Calculated properties

Task: estimate the GGA-PBEsol result for the (110) surface of HfTiN2 in P4/mmm (6.6 Å film).
Answer: electronic DOS in a window of about ±0.2 eV centered on the Fermi energy 0.417 states/eV per atom

Task: estimate the GGA-PBE result for Sn₃SeTe₂(112̄0) surface in P3̄m1 (d_slab = 6.7 Å).
Answer: surface energy per unit area 0.40 J/m^2

Task: estimate the LDA (VWN) result for the (010) surface of TiSi in Cmmm (8.3 Å film).
Answer: electronic DOS in a window of about ±0.2 eV centered on the Fermi energy 0.859 states/eV per atom

Task: estimate the GGA-PBEsol result for In substituting for Sn (site 1 of 2) in CdZnSn2O6 in R3 (1 in 8).
Answer: total magnetic moment per cell 0.995 μ_B and maximum spin magnetic moment on a single atom 0.079 μ_B

Task: estimate the GGA-PBEsol result for a neutral zirconium-on-lead antisite defect (ZrPb) (4-fold site) in Pb₃ZrTi₂O₉ in Pm (30-atom supercell, elemental reference states).
Answer: formation energy E_f -2.49 eV

Q: What does MACE-MPA-0+D3(BJ) (machine-learned potential) give for a neutral single vacancy (VAs) in gray As (32-atom supercell, elemental reference states) (remark: doubtful: it relaxed to a cell whose proportions differ from the given one's by over 8%)?
A: The formation energy E_f is 1.43 eV.

Task: estimate the PBE+U result for MnSO₄ in Cmcm.
Answer: maximum spin magnetic moment on a single atom 4.571 μ_B
Experiment gives it an ordered moment of 4.8 μB (for Mn, 4.2 K, neutron powder diffraction).

Task: estimate the GGA-PBEsol result for a neutral aluminum vacancy defect (VAl) in B3 AlP (32 atoms/cell).
Answer: average outward relaxation of the first-neighbor shell around the defect -0.096 Å and max. displacement of host atoms 0.096 Å

Q: What does GGA-PBEsol give for kotulskite (PdTe)?
A: The electronic DOS in a window of about ±0.4 eV centered on the Fermi energy is 0.491 states/eV per atom.

Task: estimate the rVV10 result for GeBiSbTe₄ in R3m.
Answer: m_h* (harmonic average over directions) 0.056 m₀

Task: estimate the GGA-PBEsol result for Sn substituting for As (next to 4 Ga) in Ga5AlP3As3 in P1 (1 in 9) (remark: doubtful).
Answer: total magnetic moment per cell 0.120 μ_B and maximum spin magnetic moment on a single atom 0.009 μ_B

Q: What does DFT-LDA give for SnGeSeS₃ in Pm?
A: The computed energy gap is 0.24 eV.

Task: estimate the DFT-LDA result for NbMoB4 in Pmmm.
Answer: electronic DOS in a window of about ±0.4 eV centered on the Fermi energy 0.408 states/eV per atom

Task: estimate the GGA-PBE result for K₃AgCr₂O₈ in P3̄m1.
Answer: volume per atom 16.7 Å³ per atom

Task: estimate the GGA-PBEsol result for CsRbTeSe₄ in Cm.
Answer: average distance d_avg from Rb to the 10 nearest atoms 3.657 Å and average distance d_avg from Cs to the 10 nearest atoms 3.661 Å

Q: What does DFT-LDA give for AgCrSeTe in R3m?
A: The magnetic moment per atom is 0.75 μ_B/atom.